{"compound": "tetragonal ordered BeSn0.5Si0.5P2", "space_group": "I-4", "system": "Mg interstitial", "method": "the study of a defect (r²SCAN, against HSE06's band edges)", "mid-gap defect formation energy in the most favourable chemical-potential limit [eV]": 2.94, "interstitial E_f at E_F = E_g/2 (elemental chemical potential) [eV]": 1.79}
{"compound": "monoclinic SmTaO4 (samarium tantalate)", "space_group": "P2/c", "method": "hybrid DFT (HSE06)", "remark": "4f levels left out", "calculated energy band gap [eV]": 5.63, "observed": "SmTaO4 (C2/c): optical gap = 3.68 eV (diffuse reflectance)"}
{"compound": "rhombohedral Ni7Gd2", "space_group": "R-3m", "method": "DFT (r2SCAN)", "E_f [eV per atom]": -0.31}
{"compound": "hexagonal Cr2Ta", "space_group": "P6_3/mmc", "method": "DFT (LDA)", "E_f [eV per atom]": -0.09, "observed": "Cr2Ta (cubic, Fd-3m): formation enthalpy = -27 kJ/mol (298 K)"}
{"compound": "tetragonal ordered Mg0.5Cd0.5Te", "space_group": "I-42d", "method": "r²SCAN+rVV10", "V/N [A^3/atom]": 34.0}
{"compound": "cubic Dy3Se4", "space_group": "I-43d", "system": "neutral Se vacancy, under selenium-rich conditions", "method": "DFT (r2SCAN)", "E_form [eV]": 3.43}
{"compound": "hexagonal AlCa3Na3P4", "space_group": "P6_3mc", "system": "substitutional Ni impurity at the Al site", "method": "the study of a defect (r²SCAN, against HSE06's band edges)", "mid-gap defect formation energy in the most favourable chemical-potential limit [eV]": 1.05}
{"compound": "Ti5VC3", "space_group": "C2/m", "method": "DFT (r2SCAN)", "remark": "with most of the surface rearranged", "particle elongation (Gibbs–Wulff construction)": 1.13, "flatness of the Wulff construction": 1.03, "area fraction of the dominant facet family in the Wulff shape [%]": 25.2, "weighted surface energy of the Wulff shape [J/m^2]": 2.61, "formation energy ΔE_f for a 5 nm crystallite [eV per atom]": -0.434, "Wulff crystal sphericity": 0.95}
{"compound": "YHfN2", "space_group": "R-3m", "method": "r²SCAN+rVV10", "V/N [A^3/atom]": 12.8}
{"compound": "rhombohedral InBi3Te6 (0001)", "space_group": "R3m", "method": "r²SCAN+rVV10", "specific surface energy [J/m^2]": 0.16}
{"compound": "CuAg5", "space_group": "P4/mmm", "method": "DFT (r2SCAN)", "theoretical density [g/cm³]": 10.22, "ΔE vs. competing phases [meV per atom]": 44, "atomisation energy per atom [eV per atom]": 3.00, "Fermi-level density of states [per eV per atom]": 0.26}
{"compound": "orthorhombic Nb3Ti5 (011)", "space_group": "Pmm2", "method": "the study of adsorption in HSE06 (starting from r²SCAN's structures)", "remark": "on one of two sides that nearly tie", "H adsorption energy (HSE06) [eV]": -1.077}
{"compound": "triclinic ordered AgCd0.5Zn1.5GaS4", "space_group": "P1", "method": "hybrid DFT (HSE06)", "calculated min. direct gap [eV]": 2.66, "calculated fundamental gap including spin–orbit effects [eV]": 2.66}
{"compound": "orthorhombic Ni31CoMo16", "space_group": "Fmm2", "method": "DFT (r2SCAN)", "bulk modulus B_0 [GPa]": 255}
{"compound": "MgHg4O5", "space_group": "P3m1", "method": "r²SCAN+rVV10", "remark": "the magnetic order is undecided", "largest atomic magnetic moment [Bohr magnetons]": 0.06, "saturation magnetisation μ_0M_s [T]": 0.00, "absolute value of the spin polarization at E_F [%]": 34}
{"compound": "SrCu2As2", "space_group": "I4/mmm", "method": "r²SCAN+rVV10", "magnetization M [μ_B/atom]": 0.00}
{"compound": "schiavinatoite (NbBO4)", "system": "(101) surface plane, slab: large", "method": "the study of adsorption in HSE06 (starting from r²SCAN's structures)", "E_ads of NH3 (HSE06) [eV]": -0.81}
{"compound": "cubic Sc4C3", "space_group": "I-43d", "method": "r²SCANh", "calculated energy band gap [eV]": 1.04}
{"compound": "orthorhombic MnW3B4 (013)", "space_group": "Pmm2", "method": "DFT (r2SCAN)", "specific surface energy [J/m^2]": 2.81}
{"compound": "orthorhombic MgB7 (magnesium heptaboride)", "space_group": "Imma", "system": "(010) surface plane", "method": "r²SCAN+rVV10", "specific surface energy [J/m^2]": 2.24}
{"compound": "orthorhombic GaPt4Fe3", "space_group": "Pmmm", "method": "DFT (r2SCAN)", "bulk modulus B_0 [GPa]": 209}
{"compound": "Y3NiRh", "space_group": "P21/m", "system": "(001) surface, no spin", "method": "DFT (r2SCAN)", "specific surface energy [J/m^2]": 1.06}
{"compound": "cubic Co16ReTi7Ge8", "space_group": "Fm-3m", "method": "DFT (r2SCAN)", "magnetization M [μ_B/atom]": 0.59}
{"compound": "defect chalcopyrite mercury gallium selenide", "method": "r²SCAN+rVV10", "bulk modulus B_0 [GPa]": 41, "observed": "bulk modulus = 39 GPa (powder, high-pressure XRD to 13.2 GPa in methanol-ethanol)"}
{"compound": "monoclinic GeSi2O6", "space_group": "C2", "method": "hybrid DFT (HSE06)", "calculated min. direct gap [eV]": 6.99, "calculated fundamental gap including spin–orbit effects [eV]": 6.79, "theoretical density [g/cm³]": 3.11, "ΔE vs. competing phases [meV per atom]": 18}
{"compound": "rhombohedral YKTe2", "space_group": "R-3m", "method": "r²SCAN+rVV10", "V/N [A^3/atom]": 35.0}
{"compound": "triclinic SrBa3Sb2O9", "space_group": "P-1", "method": "DFT (r2SCAN)", "electronic contribution to the dielectric constant from r2SCAN": 3.55}
{"compound": "hexagonal Pb2PtZr6", "space_group": "P-62m", "method": "r²SCAN+rVV10", "V/N [A^3/atom]": 22.4}
{"compound": "PbZnC8O8N12H20Cl4", "space_group": "P-1", "method": "HSE06+D3", "V/N [A^3/atom]": 10.8}
{"compound": "orthorhombic Mn8CaSr8Na7H48", "space_group": "F222", "method": "DFT (r2SCAN)", "E_f [eV per atom]": -0.37}
{"compound": "CaRh2O4", "space_group": "Pnma", "system": "(100) surface", "method": "r²SCAN+rVV10", "VBM depth below vacuum [eV]": 2.39}
{"compound": "trigonal Al4Ru3Mn2 (11-20)", "space_group": "P-3m1", "method": "DFT (r2SCAN)", "remark": "perhaps lowered by a distortion", "specific surface energy [J/m^2]": 1.94}